Task: estimate the PBEsol result for VAu$_2$ [Cmcm, No. 63] (-1.5% (001) biaxial strain, out-of-plane dimension fixed) (remark: doubtful: the cells may differ in a second way, such as a distortion that only some of them made, so their differences needn't come from the stated change).
Answer: N(E) within ~0.4 eV of E$_F$ 0.926 states/eV per atom

Task: estimate the r2SCAN result for Mo2IrNiSi2 [F-43m] (at 2 GPa).
Answer: N(E) within ~0.4 eV of E$_F$ 0.906 states/eV per atom

Task: estimate the r2SCAN result for Ti$_8$FeCo$_3$In$_4$ [P1, No. 1].
Answer: N(E) within ~0.4 eV of E$_F$ 0.806 states/eV per atom

Q: What does PBEsol+SOC give for Al$_9$Tl$_3$N$_2$ [P$\bar{3}$m1, No. 164]?
A: The N(E) within ~0.4 eV of E$_F$ is 0.355 states/eV per atom.

Q: What does TM give for Co$_5$Ni$_6$Al [Immm, No. 71]?
A: The N(E) within ~0.4 eV of E$_F$ is 0.924 states/eV per atom, the near-E$_F$ spin polarization is -61.31 % and the highest spin moment of any atom is 1.768 Bohr magnetons.

Task: estimate the r2SCAN result for YCo2Ge2 [I4/mmm].
Answer: N(E) within ~0.4 eV of E$_F$ 0.602 states/eV per atom

Task: estimate the LDA result for Sc4CSeS2 [P-1] (+2.4% biaxial strain in the (001) plane).
Answer: N(E) within ~0.4 eV of E$_F$ 0.363 states/eV per atom

Q: What does r2SCAN give for Zr$_3$RuSi$_3$ [C2/m, No. 12]?
A: The N(E) within ~0.4 eV of E$_F$ is 0.456 states/eV per atom.

Q: What does optB88-vdW give for Sr$_{12}$Ag$_2$AlIn [Cmmm, No. 65]?
A: The N(E) within ~0.4 eV of E$_F$ is 0.916 states/eV per atom.

Q: What does vdW-DF give for V$_2$Zr$_2$Se$_7$Te [Pm, No. 6]?
A: The N(E) within ~0.4 eV of E$_F$ is 0.531 states/eV per atom, the near-E$_F$ spin polarization is 71.05 % and the highest spin moment of any atom is 1.488 Bohr magnetons.

Task: estimate the BEEF-vdW result for Y$_3$Co$_7$Pd$_2$ [R$\bar{3}$m, No. 166].
Answer: N(E) within ~0.4 eV of E$_F$ 1.128 states/eV per atom, near-E$_F$ spin polarization -59.98 % and highest spin moment of any atom 1.338 Bohr magnetons

Task: estimate the PBEsol result for Au6Sn2Bi3Sb [Amm2] (+0.8% uniaxial strain along [001]).
Answer: N(E) within ~0.4 eV of E$_F$ 0.436 states/eV per atom, elastic strain energy 0.729 meV atom⁻¹ and uniaxial stress σ (positive in tension) 1.156 GPa

Task: estimate the HSE06 result for HfWN$_2$ [P$\bar{6}$, No. 174] (+1.6% equibiaxial strain in (10$\bar{1}$0)).
Answer: N(E) within ~0.4 eV of E$_F$ 0.116 states/eV per atom

Q: What does PBEsol give for TiAg6Al5 [Cmmm] (+1.5% biaxial strain in the (001) plane, other dimensions held)?
A: The N(E) within ~0.4 eV of E$_F$ is 0.452 states/eV per atom, the elastic strain energy is 4.786 meV atom⁻¹ and the average in-plane stress (σ$_{xx}$ + σ$_{yy}$)/2 (tensile > 0) is 3.034 GPa.

Task: estimate the r2SCAN result for Y6Ru4ZnCd [P4/mmm] (at 2 GPa).
Answer: N(E) within ~0.4 eV of E$_F$ 0.591 states/eV per atom

Q: What does OFR2 give for cobalt carbodiimide (CoCN$_2$) [P6$_3$/mmc, No. 194]?
A: The N(E) within ~0.4 eV of E$_F$ is 0.357 states/eV per atom.

Q: What does r2SCAN give for platinum silicide (PtSi) [Pnma, No. 62] (in the PuSi lattice)?
A: The N(E) within ~0.4 eV of E$_F$ is 0.443 states/eV per atom.

Q: What does LDA give for TaSi$_7$C$_8$ [P3m1, No. 156]?
A: The N(E) within ~0.4 eV of E$_F$ is 0.119 states/eV per atom.

Q: What does r2SCAN+SOC give for Sc$_8$AsP$_3$S$_4$ [R$\bar{3}$m, No. 166]?
A: The N(E) within ~0.4 eV of E$_F$ is 0.367 states/eV per atom.

Experimentally, Sr3Fe2O4Cl2 (I4/mmm) has an ordered moment of 2.82 μB (for Fe).
Q: What does SCAN+rVV10 give for Sr$_3$Fe$_2$O$_4$Cl$_2$ [I4/mmm, No. 139]?
A: The N(E) within ~0.4 eV of E$_F$ is 0.243 states/eV per atom, the near-E$_F$ spin polarization is -70.61 % and the highest spin moment of any atom is 3.540 Bohr magnetons.

Task: estimate the PBEsol result for MnAl$_3$ [P4$_2$/mnm, No. 136] (+1.6% equibiaxial strain in (001)).
Answer: N(E) within ~0.4 eV of E$_F$ 0.385 states/eV per atom, near-E$_F$ spin polarization 12.33 %, highest spin moment of any atom 0.980 Bohr magnetons, elastic strain energy 3.557 meV atom⁻¹ and average in-plane stress (σ$_{xx}$ + σ$_{yy}$)/2 (tensile > 0) 2.284 GPa

Task: estimate the optB88-vdW result for MoSbO$_5$ [C2/c, No. 15] (at p = 4 GPa).
Answer: N(E) within ~0.4 eV of E$_F$ 0.152 states/eV per atom

Q: What does r2SCAN+D3(BJ)-ATM give for Zr2NbPtS8 [Imm2]?
A: The N(E) within ~0.4 eV of E$_F$ is 0.384 states/eV per atom.

Task: estimate the HSE06 result for Mn$_5$Ga$_2$Ge [I$\bar{4}$m2, No. 119] (-1% equibiaxial strain in (001)) (remark: not the ground state).
Answer: N(E) within ~0.4 eV of E$_F$ 0.409 states/eV per atom and highest spin moment of any atom 4.436 Bohr magnetons